Computed values

LDA predicts that CaTiIrGa (F-43m) has a directional harmonic mean hole mass ⟨1/m<sub>h</sub>*⟩⁻¹ of 0.958 m₀. optB88-vdW gives HfCdCu<sub>2</sub>Se<sub>4</sub> (I-42m, no. 121) (under uniaxial strain of -1% in the [001] direction) a calculated E<sub>gap</sub> of 0.9 eV. HSE06 predicts that NaSr2Fe2N3 (C2/c) (-4.5% uniaxial strain along [100], other dimensions held) has a calculated E<sub>gap</sub> of 1.7 eV. HSE06 gives IrCo<sub>3</sub>TaW (R3m, no. 160) (remark: without LO-TO splitting) an ω<sub>max</sub>(Γ) of 409 1/cm. MACE-MPA-0 (machine-learned potential) predicts that GdSH (P4/nmm, no. 129) has an atomic volume of 16 A^3/atom. HSE06 gives KUCuS3 (Cmcm) (+0.5% uniaxial strain along [001]) a total magnetic moment per atom of 0.3 μB/atom. PBEsol predicts that Ba<sub>2</sub>NaO<sub>6</sub>Br (Fm-3m, no. 225) (remark: without LO-TO splitting) has an ω<sub>max</sub>(Γ) of 656 1/cm. r²SCAN+rVV10 gives TiSOCl<sub>6</sub> (P-1, no. 2) (at 3 GPa) a calculated E<sub>gap</sub> of 2.5 eV. PET-OMat-S (machine-learned potential) predicts that V<sub>2</sub>O<sub>5</sub> (Pnma, no. 62) has an atomic volume of 14 A^3/atom. When V2O5 (Pmmn) is measured, the volume is 12.80 Å³/atom (292 K, diffraction). PBEsol predicts that Ti<sub>4</sub>Si<sub>2</sub>SnPb (P2/m, no. 10) has a density of states within about 0.2 eV of the Fermi energy of 0.579 states/eV per atom, a Voigt–Reuss–Hill shear modulus of 35.36 GPa, a polycrystalline Young's modulus (Hill) of 94.85 GPa, a Poisson's ratio from the Hill-averaged bulk and shear moduli of 0.341, a polycrystalline longitudinal sound velocity of 4.779 km s⁻¹ and an aggregate shear-wave velocity V<sub>S</sub> of 2.345 km s⁻¹. AM05 predicts that CuUP<sub>2</sub> (P4/nmm, no. 129) has a total magnetic moment per atom of 0.5 μB/atom. In the lab, CuUP2 (I4/mmm) shows a saturation moment per atom of 0.245 μB (single crystal, magnetisation). PBEsol gives Ga<sub>4</sub>AuAgPt<sub>2</sub> (Pm, no. 6) a density of states within about 0.2 eV of the Fermi energy of 0.265 states/eV per atom. HSE06 predicts that Ir<sub>3</sub>Ag<sub>2</sub>Co<sub>2</sub> (Cm, no. 8) (-0.8% equibiaxial strain in (001)) (remark: doubtful: it relaxed to a cell whose proportions differ from the given one's by over 8%) has a calculated E<sub>gap</sub> of 0.0 eV. SevenNet-l3i5 (machine-learned potential) gives ZnCuTe<sub>2</sub> (P3m1, no. 156) an atomic volume of 27 A^3/atom. PBEsol predicts that GeSi4C4Sn (Cm) has a density of states within about 0.2 eV of the Fermi energy of 0.092 states/eV per atom. HSE06 predicts that MnRb<sub>2</sub>Cl<sub>4</sub> (I4/mmm, no. 139) has a total magnetic moment per atom of 0.7 μB/atom. GFN1-xTB (tight binding) predicts that ordered Si<sub>0.5</sub>Sn<sub>0.5</sub> (P6<sub>3</sub>mc, no. 186) has an atomic volume of 27 A^3/atom. MS-PBEl gives Pt<sub>2</sub>Sc<sub>3</sub>Mg (P4/mmm, no. 123) an enthalpy of formation of -0.9 eV per atom. BEEF-vdW predicts that IrTaTi<sub>2</sub> (P4/mmm, no. 123) has an enthalpy of formation of -0.5 eV per atom. PBEsol+D3(BJ) gives InAg (P4mm, no. 99) (initial space group P4mm) (remark: doubtful) a density of states within about 0.2 eV of the Fermi energy of 0.386 states/eV per atom. LDA predicts that C<sub>6</sub>H<sub>18</sub>I<sub>2</sub>N<sub>2</sub>Pd (C2/m, no. 12) has a calculated minimum direct band gap of 1.544 eV. BEEF-vdW predicts that Ru2Al2Co (R3m) has a density of states within about 0.2 eV of the Fermi energy of 0.922 states/eV per atom, a spin polarization around the Fermi energy of -7.52 % and a largest atomic spin magnetic moment of 0.934 μ_B. PBEsol+DMFT gives Ru<sub>4</sub>AgIr<sub>2</sub> (Imm2, no. 44) a largest persistent d-electron local moment in the paramagnet of 0.190 μ_B, a maximum equal-time d-shell moment of 1.601 μ_B and a quasiparticle mass enhancement of 1.155. r2SCAN predicts that SnRuLa<sub>3</sub> (Pm-3m, no. 221) (at 1 GPa) has an atomic volume of 32 A^3/atom.